DFT results

Task: estimate the r2SCAN+rVV10 result for a (110)-oriented surface of VWGe4 in #123 (9.3 Å film) (remark: doubtful: it includes the strain energy of another functional's geometry).
Answer: surface energy 2.00 J/m2

Q: What does PET-OMat-S (machine-learned potential) give for La3PuBr12 in #174?
A: The bulk modulus is 26 GPa.

Task: estimate the HSE06 hybrid DFT result for P_Te in α-TeO2 in #92 (1 in 8).
Answer: theoretical widest gap near the Fermi level 2.354 eV, net spin moment of the cell 1 μB and largest spin moment on one atom 0.062 μB
As measured, TeO2 (P41212) has an optical gap of 3.69 eV (from a Tauc plot for an indirect gap, at room temperature, by diffuse reflectance, on a powder).

Task: estimate the PET-OMat-S (machine-learned potential) result for neutral V_Ir (next to 2 Fe, 6 Ir and 4 Rh) in FeIr2Rh in #25 (32-atom cell, from the pure elements) (remark: not the ground state).
Answer: defect formation energy 1.92 eV

Q: What does r2SCAN meta-GGA give for a neutral Al vacancy (9-fold site) in Sc3NiAl5 in P31m (27-atom cell, from the pure elements)?
A: The defect formation energy is 1.73 eV.

Task: estimate the HSE06 hybrid DFT result for a (001)-oriented surface of BaZnCl4 in #60 (10.2 Å film).
Answer: theoretical smallest direct gap 6.202 eV

Task: estimate the r2SCAN+SOC result for SrAuZnSi2 in #119.
Answer: density of states within about 0.4 eV of the Fermi level 0.224 states/eV per atom

Q: What does HSE12s give for wurtzite AlN?
A: The theoretical widest gap near the Fermi level is 5.968 eV and the theoretical gap between filled and empty levels is 5.968 eV.
Measurements on AlN (P63mc) find a band gap of 6.2 eV (wurtzite, 300 K, direct).

Task: estimate the GGA-PBEsol result for Na2MoCl5F in #8.
Answer: energy of formation -1.51 eV/atom

Q: What does mTASK give for Hf2ZrS3Se3 in #157?
A: The mean electron mass is 0.61 m_e.

Q: What does r2SCAN meta-GGA give for neutral F_i in Lu6RuO12 in #148 (38-atom cell)?
A: The density of states within about 0.4 eV of the Fermi level is 0.280 states/eV per atom, the spin polarisation near the Fermi level is 51.10 %, the net spin moment of the cell is 5 μB and the largest spin moment on one atom is 1.790 μB.

Q: What does HSE06 hybrid DFT give for a slab model of the (100) surface of Hf2IrCo2 (about 10 Å thick (on the ordered crystal's own axes), with Fe for the outermost Co)?
A: The net moment is 0.61 μB/atom.

Q: What does HSE06 hybrid DFT give for a (11-20)-oriented surface of hcp Au (8.6 Å film) (remark: doubtful: it includes the strain energy of another functional's geometry)?
A: The surface energy is 0.89 J/m2.
As measured, Au (fcc, Fm-3m) has a mean surface energy of 1.4 J/m² (solid surface tension).

Q: What does HSE06 hybrid DFT give for Mn_Ag in AgCu2PS4 in #31 (1 in 4)?
A: The theoretical widest gap near the Fermi level is 1.536 eV, the theoretical gap between filled and empty levels is 0.557 eV, the net spin moment of the cell is 4 μB and the largest spin moment on one atom is 4.206 μB.

Q: What does HSE06 hybrid DFT give for Nb5Te4 in #87?
A: The density of states within about 0.4 eV of the Fermi level is 0.435 states/eV per atom.

Q: What does r2SCAN meta-GGA give for As_Ge in Sr4GeTeI2 in #10 (1 in 4)?
A: The lattice constant a is 8.265 Å, the lattice constant b is 4.716 Å, the lattice constant c is 8.303 Å, the mean distance from the doped site to its 6 nearest neighbours is 3.116 Å and the change in volume per atom is -1.815 %.

Task: estimate the HSEsol result for a (10-10)-oriented surface of LaNi2Ga in #194 (14.4 Å film).
Answer: theoretical band gap 0.00 eV

Q: What does HSE06 hybrid DFT give for Cl substituting for O (4-fold site) in LaMoO4 in C2/c (1 in 16)?
A: The density of states within about 0.4 eV of the Fermi level is 0.001 states/eV per atom, the net spin moment of the cell is 5 μB and the largest spin moment on one atom is 1.058 μB.

Task: estimate the r2SCAN meta-GGA result for Re_Si in tetragonal YSi2 (1 in 20).
Answer: substitution energy -0.19 eV

Task: estimate the DFT-LDA result for the (100) surface of YMoO3 in Pnma (11.8 Å film) (remark: not the ground state).
Answer: net moment 0.28 μB/atom

Task: estimate the HSE06 hybrid DFT result for a (010)-oriented surface of LaCu2F6 in #12 (4.1 Å film) (remark: doubtful).
Answer: electron affinity 4.52 eV

Task: estimate the SOGGA result for Nb4B2SnAs in #187 (remark: doubtful: it includes the strain energy of another functional's geometry).
Answer: energy of formation -0.65 eV/atom

Task: estimate the DFT-LDA result for Hf2FeCu in #123.
Answer: density of states within about 0.2 eV of the Fermi level 0.874 states/eV per atom, mean Fermi velocity 2.972 10⁵ m/s and largest spin moment on one atom 0.136 μB

Q: What does SG4 give for Sc2LiAgHf2Se8 in #44?
A: The energy of formation is -1.30 eV/atom.